| formula | symmetry | case | method | remark | result | experiment |
|---|---|---|---|---|---|---|
| Ge2Ni2Zr | P4/nmm | - | r²SCAN+rVV10 | - | energy of formation -0.6 eV/atom | - |
| Ag2SiTe3 | Cmc21 | - | SevenNet-0 (machine-learned potential) | - | shear modulus (Hill average) 7.96 GPa; Young's modulus (Hill average) 22.29 GPa; Poisson's ratio (Hill average) 0.400; longitudinal speed of sound in a polycrystal 2.935 km/s; transverse speed of sound in a polycrystal 1.199 km/s; elastic Debye temperature 128.2 K | - |
| P3PdSi2 | Imm2 | neutral Si interstitial, supercell size: 30 atoms | LAK | doubtful: the average over energy may be far from the value at the Fermi level itself, and can even change the other way | density of states within about 0.4 eV of the Fermi level 0.151 states/eV per atom | - |
| C4MoSiW2 | P3m1 | neutral C vacancy (next to 1 Mo and 3 Si), 32-atom supercell, elemental reference states | r2SCAN | - | defect formation energy 2.0 eV | - |
| BaLa2Se3 | P-3m1 | (10-10) facet, t_film = 3.8 Å | PET-MAD-S 1.6 (machine-learned potential) | - | surface energy 1.0 J/m2 | - |
| In5Ir2 | C2/c | (001) facet, t_film = 7.6 Å | BEEF-vdW | - | density of states within about 0.2 eV of the Fermi level 0.456 states/eV per atom | - |
| BiIn | P4/nmm | - | vdW-DF-cx | - | density of states within about 0.4 eV of the Fermi level 0.354 states/eV per atom | - |
| Hf4Rh3Ru | I4/mmm | (100) facet, t_film = 6.8 Å | HISS | - | density of states within about 0.2 eV of the Fermi level 0.611 states/eV per atom | - |
| MgSc4PtCu2 | R-3m | - | PET-OMat-S (machine-learned potential) | - | elastic constant C44 25.11 GPa; Poisson's ratio (Hill average) 0.325; longitudinal speed of sound in a polycrystal 4.564 km/s; transverse speed of sound in a polycrystal 2.322 km/s; elastic Debye temperature 291.7 K | - |
| AlAsIn4P4 | I-4m2 | Zn replacing In (next to 4 P), 12.5% Zn doping | r2SCAN | - | lattice constant a 4.083 Å; lattice constant c 29.36 Å; mean distance from the doped site to its 4 nearest neighbours 2.393 Å; change in volume per atom -2.527 % | - |
| AlCe | - | slab cut parallel to the (110) plane, thickness ~9 Å, Y replacing the outermost Ce atoms | r2SCAN | - | theoretical band gap 0.0 eV | - |
| Ni2Sc5YZn4 | C2/m | - | MACE-MPA-0 (machine-learned potential) | - | shear modulus (Hill average) 39.99 GPa; Young's modulus (Hill average) 101.6 GPa; highest zone-centre vibration of the computed cell 188.7 cm⁻¹; energy of mixing from Sc3NiZn2 and Y3NiZn2 in the Cmmm structure 12.37 meV/atom; Poisson's ratio (Hill average) 0.270; longitudinal speed of sound in a polycrystal 4.928 km/s | - |
| SSc12Se15Y2 | P-4m2 | - | LAK | - | density of states within about 0.4 eV of the Fermi level 0.426 states/eV per atom | - |
| BaAgSn | P213 | (001) surface, 7.3 Å film | HSE06 | doubtful: this k-mesh is coarse for a metal | electron affinity 2.2 eV | - |
| InGa3Se3S | Pm | - | rVV10 | - | hole mass (harmonic mean over directions) 0.121 m_e; shear modulus (Hill average) 16.67 GPa; Young's modulus (Hill average) 42.30 GPa; Poisson's ratio (Hill average) 0.269 | - |
| SeTeZr | P63mc | nanosheet, 1-layer | PET-MAD-S 1.6 (machine-learned potential) | doubtful: it includes the strain energy of another functional's geometry | energy of formation -1.3 eV/atom | - |
| SrMgZnGe2 | I-4m2 | (100) surface, 4.4 Å film | SG4 | - | work function 2.9 eV | - |
| Cl2KTl | R-3m | - | r2SCAN | - | lattice constant a 4.485 Å; lattice constant c 22.24 Å | - |
| Al3Nb2Ni | P63/mmc | - | PBEsol | - | volume 15 Å³/atom | - |
| Au2CsK2 | Cmc21 | (100) facet, t_film = 10.3 Å | PET-MAD-S 1.6 (machine-learned potential) | - | surface energy 0.2 J/m2 | - |
| Zr3Ta2Ti3Si8 | Pm | neutral Ti vacancy (site 3 of 3), 32-atom cell | r²SCAN+SOC | - | density of states within about 0.4 eV of the Fermi level 0.410 states/eV per atom | - |
| chalcopyrite MgSiAs2 | I-42d | Sn substituting for As, 12.5% Sn | B3LYP | doubtful: the cell isn't fully relaxed | theoretical widest gap near the Fermi level 0.484 eV; theoretical gap between filled and empty levels 0.000 eV; net spin moment of the cell 0.500 μB; largest spin moment on one atom 0.118 μB | undoped MgSiAs2 (I-42d): band gap 1.83 eV |
| CrN2W | R3m | (11-20) facet, t_film = 8.5 Å | BEEF-vdW | not the ground state | net moment 0.8 μB/atom | - |
| Ti5MoBi2 | I4/mmm | - | r2SCAN | - | density of states within about 0.4 eV of the Fermi level 0.858 states/eV per atom | - |
| Hg2MgTe4Zn | P3m1 | Ag replacing Zn, 1/4 substitution | PET-OMAD-S (machine-learned potential) | - | substitution energy 0.9 eV | - |
| C6Nb2Si3W | P3m1 | neutral Nb antisite on the W site, supercell size: 48 atoms | HSE06 | - | density of states within about 0.4 eV of the Fermi level 0.182 states/eV per atom | - |
| Al4AsPSb2 | P3m1 | (11-20) facet, t_film = 4.1 Å | EV93 | - | theoretical band gap 1.9 eV | - |
| NbRh | Pmma | (001) facet, t_film = 9.6 Å | r2SCAN | doubtful | theoretical band gap 0.0 eV | bulk NbRh (phase not stated): band gap 0 eV (a metal, no gap) |
| FIrS | P3m1 | nanosheet, 4-layer-thick film | MS2 | doubtful | electron affinity 3.9 eV | - |
| pseudowollastonite-type O3SiSr | - | - | AK13 | - | theoretical widest gap near the Fermi level 7.624 eV; theoretical gap between filled and empty levels 7.624 eV | - |
| CuK2O2 | I4/mmm | (100) facet, t_film = 7.7 Å | HSE06 | doubtful | theoretical band gap 0.3 eV | - |
| Mg4PdAu2 | R-3m | - | SOGGA | - | volume 18 Å³/atom | - |